DFT results

TlMnF6 (P-1)
functional: r2SCAN+U
magnetic moment: 0.00 μB/atom

CrNiP2 (P63/mmc)
functional: r²SCAN
formation energy: -0.43 eV/atom

Nb(BF4)F4 (Imm2)
functional: r²SCAN
magnetic moment: 0.00 μB/atom

half-Heusler TiIrSn
functional: PBE
calculated band gap: 0.00 eV

rock-salt manganese monoxide
functional: r2SCAN+rVV10
volume: 10.6 Å³/atom
experimental value: volume = 10.96 Å³/atom (diffraction)

CaZn2N2 (P63/mmc)
functional: r²SCAN
density: 5.36 g/cm³
energy above competing phases: 42 meV/atom
cohesive energy: 3.42 eV/atom

yttrium monoiodide (YI) (P-6m2)
functional: r2SCAN+rVV10
formation energy: -0.99 eV/atom

magnesium dichromate (MgCr2O7) (Ama2)
functional: PBE
volume: 32.4 Å³/atom

MgRh2Bi (Fm-3m)
functional: r²SCAN
calculated band gap: 0.00 eV

lithium iron(II) chloride (Li2FeCl4) (Cmmm)
functional: r2SCAN+rVV10
volume: 18.6 Å³/atom

Sr2FeRuO4 (I4/mmm)
functional: r²SCAN
magnetic moment: 0.00 μB/atom

ytterbium orthophosphate (YbPO4) (Cmcm)
functional: r²SCAN
volume: 13.0 Å³/atom
experimental value: YbPO4 (I41/amd): volume = 11.52 Å³/atom (diffraction)

lead carbonate (PbCO3) (R-3c)
functional: PBE0
magnetic moment: 0.00 μB/atom

Sr2AuIn7 (P4mm)
functional: r²SCAN
volume: 27.6 Å³/atom

VCoB2 (Pnma)
functional: r²SCAN
shear modulus: 163 GPa
Young's modulus: 411 GPa

RbKSiF6 (P63mc)
functional: DD-r2SCANH with spin-orbit coupling
calculated band gap: 14.06 eV

Li5Cr8Mo3O19 (P1)
functional: r2SCAN+U
volume: 9.9 Å³/atom

CrTiVO6 (P42nm)
functional: PBE
largest atomic moment: 2.02 μB
magnetisation: 0.38 T
size of the spin polarisation at Fermi level: 100 %
lead of parallel spins over the best other order: 7 meV per magnetic atom

defect chalcopyrite zinc gallium selenide
functional: DD-r2SCANH with spin-orbit coupling
calculated band gap: 2.76 eV
experimental value: band gap = 2.2 eV (defect chalcopyrite, 298 K, approximate)

FeB2O4 (R-3)
functional: r2SCAN+U
calculated least direct gap: 3.27 eV

γ-Bi2MoO6
functional: r2SCAN+rVV10
density: 8.36 g/cm³
energy above competing phases: -32 meV/atom
cohesive energy: 4.94 eV/atom
experimental value: density = 8.26 g/cm³ (γ, koechlinite, pycnometry)

NaCl-type indium monotelluride
functional: r²SCAN
formation energy: -0.39 eV/atom
experimental value: InTe (I4/mcm): formation enthalpy = -17.2 kcal/mol (298 K)

CuGaGeTe4 (I-4)
functional: r2SCAN+rVV10
density: 5.87 g/cm³
energy above competing phases: -6 meV/atom
cohesive energy: 3.24 eV/atom

BaFeO3 (P-3m1)
functional: r2SCAN+U
calculated least direct gap: 1.22 eV